Simulation summary

VCuSrF6 [P-31c, trigonal] by PBE+U => magnetic moment 0.22 μB/atom
SbFeO3 [R3c, rhombohedral], [11-20]–[0001] shear strain: +2.25% by PBE => magnetic moment 0.00 μB/atom
β-cobalt metal by PBE => magnetic moment 1.70 μB/atom [experiment: saturation moment per atom 1.7 μB (fcc, bulk phase value)]
InNiCo [P3m1, trigonal], (0001) plane strained biaxially by +1% by LAK => magnetic moment 0.63 μB/atom
CrVO3 [R32], +1% biaxial strain in the (0001) plane by PBE+U => magnetic moment 0.00 μB/atom
LaMnFeGe2 [I-4m2], +4.5% uniaxial strain along [110], other dimensions held by RPBE => magnetic moment 0.88 μB/atom
MnFe2Co2Ni7 [Amm2], -2.4% biaxial strain in the (001) plane by PBEsol => magnetic moment 1.28 μB/atom
CeTi2Ga2Sb [P4mm], at 2 GPa by SCAN => magnetic moment 0.23 μB/atom
MnTaP2 [P-3m1] by r²SCAN => magnetic moment 0.63 μB/atom
NiRu [P4/mmm, tetragonal], lattice fixed to that of RuIr by WC => magnetic moment 0.00 μB/atom
ZrCuSiAs-type MnLaAsO [P4/nmm, tetragonal], 4 GPa by HSE06 => magnetic moment 0.00 μB/atom
Ga2FeTe4 [P-42m, tetragonal], (001) plane strained biaxially by +1% by PBEsol (remark: not the ground state) => magnetic moment 0.55 μB/atom
VTaO4 [P21] by PBE => magnetic moment 0.33 μB/atom
FeCo2Ge [Fm-3m], on the lattice of FeCo2In by PBEsol => magnetic moment 1.46 μB/atom [experiment: unstrained FeCo2Ge (full-Heusler, Fm-3m): saturation moment per atom 1.425 μB]
cubic perovskite strontium cobaltate [Pm-3m, cubic] by LDA => magnetic moment 0.51 μB/atom [experiment: net moment 0.5 μB/atom (on a bulk sample)]
MoIrO4 [Cmmm, orthorhombic], 10 GPa by LDA (remark: not the ground state) => magnetic moment 0.04 μB/atom